First-principles data

According to PET-MAD-S 1.6 (machine-learned potential), MoHfN2 in P-6m2, no. 187 (+2% biaxial strain in the (0001) plane) (remark: without LO-TO splitting) has a top optical phonon of 624 cm⁻¹.
At the r²SCAN level, a sheet of HfTe3 (remark: without LO-TO splitting) shows a top optical phonon of 188 cm⁻¹.
According to PET-MAD-S 1.6 (machine-learned potential), W2CsC6 in Fd-3m, no. 227 (remark: without LO-TO splitting) has a top optical phonon of 937 cm⁻¹.
At the PET-OMat-S+D3(BJ) (machine-learned potential) level, ZnCdNBr in R3m, no. 160 (remark: without LO-TO splitting) shows a top optical phonon of 326 cm⁻¹.
According to PET-OMat-S (machine-learned potential), LiAgSbNi3O8 in R3m, no. 160 (remark: without LO-TO splitting) has a top optical phonon of 624 cm⁻¹.
At the MACE-MPA-0 (machine-learned potential) level, an ultrathin sheet of WSeTe (+4.5% biaxial strain in its plane) (remark: without LO-TO splitting) shows a top optical phonon of 242 cm⁻¹.
According to MACE-MPA-0 (machine-learned potential), GaNi2Ru in Fm-3m, no. 225 (remark: without LO-TO splitting) has a top optical phonon of 186 cm⁻¹.
According to r²SCAN, Pt2Al3 in P-3m1 (remark: without LO-TO splitting) has a top optical phonon of 360 cm⁻¹.
According to PET-MAD-S 1.6 (machine-learned potential), Cs2Tl2Br3F3 in R3m (remark: without LO-TO splitting) has a top optical phonon of 366 cm⁻¹.
According to PET-OMAD-S (machine-learned potential), an ultrathin sheet of InS (+4.5% uniaxial strain along a shortest lattice vector) (remark: without LO-TO splitting) has a top optical phonon of 281 cm⁻¹.
At the SevenNet-0 (machine-learned potential) level, Fe3Co3O8 in R-3m (remark: without LO-TO splitting) shows a top optical phonon of 592 cm⁻¹.
According to MACE-MPA-0 (machine-learned potential), BaCa3O in Pm-3m, no. 221 (remark: without LO-TO splitting) has a top optical phonon of 197 cm⁻¹.
According to LDA, TiSnS4 in I-4 (+1.5% uniaxial strain along [001]) (remark: without LO-TO splitting) has a top optical phonon of 429 cm⁻¹.
At the GGA-PBEsol level, AlTc2 in I4/mmm, no. 139 (-2.25% uniaxial strain along [001], other dimensions held) (remark: without LO-TO splitting) shows a top optical phonon of 364 cm⁻¹.
According to MACE-MPA-0+D3(BJ) (machine-learned potential), HfGeO4 in P-4m2, no. 115 (remark: without LO-TO splitting) has a top optical phonon of 723 cm⁻¹.
According to GGA-PBEsol, hexagonal-diamond Ge in P63/mmc (+2.4% shear strain between [11-20] and [0001]) (remark: without LO-TO splitting) has a top optical phonon of 289 cm⁻¹. Experimentally, unstrained Ge (4-layer polytype, P63/mmc) has a highest zone-centre phonon of 299 cm⁻¹ (powder, Raman).
According to GGA-PBEsol, MgGeN2 in P3m1, no. 156 (+1.5% uniaxial strain along [0001]) (remark: without LO-TO splitting) has a top optical phonon of 810 cm⁻¹.
According to Stillinger-Weber (force field), ordered HgSe0.25Te0.75 in I-42m, no. 121 (remark: without LO-TO splitting) has a top optical phonon of 200 cm⁻¹.
According to SevenNet-0 (machine-learned potential), Sn2LaNaO6 in Imm2, no. 44 (remark: without LO-TO splitting) has a top optical phonon of 699 cm⁻¹.
At the Stillinger-Weber (force field) level, ordered HgSe0.8Te0.2 in I-4m2, no. 119 (+2% uniaxial strain along [001], other dimensions held) (remark: without LO-TO splitting) shows a top optical phonon of 209 cm⁻¹.
According to GGA-PBEsol, AgCuPdGe in F-43m (remark: without LO-TO splitting) has a top optical phonon of 173 cm⁻¹.
According to EAM (force field), Al3Cu in P4/mmm, no. 123 (remark: without LO-TO splitting) has a top optical phonon of 289 cm⁻¹.
At the EAM (force field) level, NiPdPtFe3 in Pmm2, no. 25 (remark: without LO-TO splitting) shows a top optical phonon of 262 cm⁻¹.
At the PBE+D3(BJ) level, SnHfS2Se2 in P2/m, no. 10 (remark: without LO-TO splitting) shows a top optical phonon of 303 cm⁻¹.
At the PET-OMat-S (machine-learned potential) level, SnNi2LaGe in I4mm, no. 107 (remark: without LO-TO splitting) shows a top optical phonon of 240 cm⁻¹.
According to r²SCAN, TlAgZrMg in F-43m, no. 216 (remark: without LO-TO splitting) has a top optical phonon of 205 cm⁻¹.
At the MACE-MPA-0 (machine-learned potential) level, ScAgCs2F6 in Fm-3m, no. 225 (remark: without LO-TO splitting) shows a top optical phonon of 469 cm⁻¹.
At the MACE-MPA-0+D3(BJ) (machine-learned potential) level, Zn3HgCd2S6 in P3m1, no. 156 (remark: without LO-TO splitting) shows a top optical phonon of 326 cm⁻¹.
According to PET-OMat-S (machine-learned potential), cubic SrTiO3 in Pm-3m (+3% uniaxial strain along [001], other dimensions held) (remark: without LO-TO splitting) has a top optical phonon of 493 cm⁻¹. When unstrained SrTiO3 (cubic perovskite, Pm-3m) is measured, the highest zone-centre phonon is 544 cm⁻¹ (single crystal, 300 K, infrared ellipsometry).
At the PBE+D3(BJ) level, ordered Hf0.5Zr0.5Se2 in C2/m, no. 12 (remark: without LO-TO splitting) shows a top optical phonon of 238 cm⁻¹.
According to CHGNet 0.3.0 (machine-learned potential), AuCa2As in Fm-3m, no. 225 (+3% biaxial strain in the (110) plane, other dimensions held) (remark: without LO-TO splitting) has a top optical phonon of 129 cm⁻¹.
At the GGA-PBE level, SrGeO3 in R32 (at 20 GPa) (remark: without LO-TO splitting) shows a top optical phonon of 809 cm⁻¹.